Calculated properties

| Formula | Space group | System | Theory | Remark | Result | experiment |
|---|---|---|---|---|---|---|
| cubic ScCu4Au intermetallic | F-43m | - | hybrid DFT (HSE06) | - | volume 14 Å³/atom | - |
| cubic HfFe5 intermetallic | F-43m | at 2.5 GPa | r2SCAN+rVV10 | - | volume 13 Å³/atom | - |
| rhombohedral Cd3Mg2S4Te | R3m | - | PET-MAD-S 1.6 (machine-learned potential) | - | volume 26 Å³/atom | - |
| LaNbO4 | F-43m | - | DFT-PBEsol | without LO-TO splitting | highest phonon wavenumber at q = 0 (without LO–TO splitting) 920 cm-1 | LaNbO4 (monoclinic fergusonite, C2/c): highest zone-centre phonon 803.4 cm⁻¹ (powder, 300 K, Raman spectroscopy) |
| hexagonal Ca3Al intermetallic | P-6m2 | - | hybrid DFT (HSE06) | - | incompressibility 21 GPa | - |
| Au10InSn | C2/m | - | PET-OMat-S (machine-learned potential) | - | modulus of rigidity (Hill average) 7.08 GPa; Young's modulus E in the Hill approximation 20.79 GPa; isotropic Poisson ratio (VRH) 0.469; longitudinal acoustic velocity (polycrystalline average) 2.718 km/s; shear sound speed (polycrystalline) 0.660 km/s; θD from elastic constants 84.47 K | - |
| cubic strontium magnesium titanium oxide (SrMgTi2O6) | Fm-3m | - | LDA+U | - | volume 11 Å³/atom | - |
| rhombohedral Mg2Zn3SSe4 | R3m | -0.8% biaxial strain in the (10-10) plane | DFT (r2SCAN) | - | energy relative to the unstrained structure 0.974 meV/atom; average in-plane stress (tensile positive) -0.839 GPa | - |
| orthorhombic aluminum oxide (Al2O3) | Pnma | - | WC | doubtful: the cells may differ in a second way, such as a distortion that only some of them made, so their differences needn't come from the stated change | calculated Eg (direct) 3.568 eV | Al2O3 (R-3c): band gap 9.0 eV |
| trigonal Zr2TaSe4Te2 | P3m1 | - | rVV10 | - | lowest optical phonon frequency at Γ (imaginary shown as negative) 19.80 cm-1 | - |
| orthorhombic SBr | Aea2 | at 2 GPa | PET-OMat-S+D3(BJ) (machine-learned potential) | without LO-TO splitting | highest phonon wavenumber at q = 0 (without LO–TO splitting) 547 cm-1 | - |
| cubic CdPtSn intermetallic | F-43m | - | DFT (r2SCAN) | - | volumetric mass density 10.87 g/cm^3; mean nearest-neighbour (NN) spacing 2.765 angstrom; a 6.386 angstrom; ⟨d⟩ from the Cd site to its 4 NNs 2.765 angstrom | - |
| tetragonal ZrNbGe2Sb2 | P4mm | -3% biaxial strain in the (001) plane, other dimensions held | r2SCAN+D3(BJ) | - | electronic DOS in a window of about ±0.2 eV centered on the Fermi energy 0.249 states/eV per atom; energy relative to the unstrained structure 34.73 meV/atom; average in-plane stress (tensile positive) -10.05 GPa | - |
| rhombohedral cadmium tin selenide (Cd5Sn3Se8) | R-3m | - | PET-OMat-S (machine-learned potential) | without LO-TO splitting | highest phonon wavenumber at q = 0 (without LO–TO splitting) 141 cm-1 | - |
| tetragonal CoCuSn4 intermetallic | P4/mmm | - | hybrid DFT (HSE06) | without LO-TO splitting | highest phonon wavenumber at q = 0 (without LO–TO splitting) 189 cm-1 | - |
| tetragonal La2YGa intermetallic | P4/mmm | on the lattice of La2YSn | SCAN+rVV10 | - | calculated bandgap 0.0 eV | - |